First-principles data

B3N2P in C222, at 6 GPa; LDA; volume: 7.4 Å³/atom
Te in P41; LDA; volume: 30.9 Å³/atom; vs measured: Te (P3121): volume 34.00 Å³/atom (diffraction)
Si in Ia-3, +1% biaxial strain in the (111) plane; GFN1-xTB (tight binding); volume: 20.4 Å³/atom; vs measured: unstrained Si (Ia-3): volume 18.26 Å³/atom (diffraction)
HfFe$_{5}$ in F$\bar{4}$3m, at 7.5 gigapascals; PET-OMat-S (machine-learned potential); volume: 12.3 Å³/atom
Ca$_{2}$Co$_{3}$Zn in R$\bar{3}$m; r2SCAN; volume: 16.6 Å³/atom
NiAs-type AlAs in P63/mmc, -1% uniaxial strain along [0001]; HSE06; volume: 17.9 Å³/atom; vs measured: unstrained AlAs (F-43m): volume 22.67 Å³/atom (diffraction)
L21 MnCo$_{2}$Sn, (001) plane strained biaxially by -3%; LDA; volume: 12.3 Å³/atom; vs measured: unstrained MnCo2Sn (Fm-3m): volume 13.57 Å³/atom (diffraction)
SrMg$_{4}$AsP$_{7}$ in P1; PBEsol; volume: 19.7 Å³/atom
SrCdNBr in R$\bar{3}$m; r2SCAN; volume: 21.1 Å³/atom
SrCu$_{2}$O$_{2}$ in I4$_{1}$/amd; PBEsol; volume: 14.3 Å³/atom
BeCdGe$_{2}$As$_{4}$ in I$\bar{4}$, uniaxial strain ∥ [001]: -2%; HSE06; volume: 22.3 Å³/atom
PtAlGe in F$\bar{4}$3m; r2SCAN+SOC; volume: 17.3 Å³/atom
Cu$_{3}$VS$_{3}$Se in R3m, uniaxial strain ∥ [11$\bar{2}$0]: -0.75%; WC; volume: 19.7 Å³/atom
SrPb$_{2}$Bi in P4/mmm; LAK; volume: 34.7 Å³/atom
Cr5Te in Cmmm, at 8 GPa; r2SCAN; volume: 12.3 Å³/atom
BeGePAs in Cc; r2SCAN; volume: 18.6 Å³/atom
NdInO in P4/nmm; PBEsol; volume: 21.6 Å³/atom
NaCl-type indium monoarsenide; PBEsol; volume: 22.5 Å³/atom; vs measured: InAs (F-43m): volume 27.79 Å³/atom (diffraction)
stannite Cu2CdSiTe4 in I-42m, +1% biaxial strain in the (110) plane; HISS+SOC; volume: 28.3 Å³/atom
Ga2AlN2Sb in Cm; HSE12s; volume: 15.1 Å³/atom
B$_{5}$N$_{3}$P$_{2}$ in Cm; GFN1-xTB (tight binding) (remark: doubtful); volume: 10.2 Å³/atom
W8Al3C in P422; PBEsol; volume: 14.2 Å³/atom
CuAu-type copper indium disulfide, (110) plane strained biaxially by +1.5%; HSE06; volume: 21.7 Å³/atom; vs measured: unstrained CuInS2 (I-42d): volume 21.04 Å³/atom (diffraction)
K5ClI4 in Immm; PBEsol; volume: 40.4 Å³/atom
wurtzite ZnO in P63mc; rigid-ion Morse (force field); volume: 11.6 Å³/atom; vs measured: volume 11.80 Å³/atom (diffraction)
RbKAgSb in Ama2; r2SCAN; volume: 36.2 Å³/atom
PO2 in C2; rVV10; volume: 15.7 Å³/atom
Hf$_{2}$ZrGeO$_{8}$ in I$\bar{4}$; r2SCAN; volume: 10.9 Å³/atom
La$_{2}$S$_{2}$Te in Immm; r2SCAN; volume: 36.2 Å³/atom
TaNiSi in F$\bar{4}$3m, at 10 gigapascals; r2SCAN; volume: 14.2 Å³/atom
YGa3N4 in I-42m; LDA; volume: 12.6 Å³/atom
WMoSn in I4/mmm, (001) plane strained biaxially by -1%; r2SCAN; volume: 18.5 Å³/atom